Calculated properties

Within r2SCAN0, L10 FePt [P4/mmm] is found to have a m_spin(Fe) of 3.59 μ_B and a m_spin(Pt) of 0.00 μ_B. In the lab, it shows an ordered moment of 2.8 μB (for Fe, by neutron diffraction, on a bulk sample).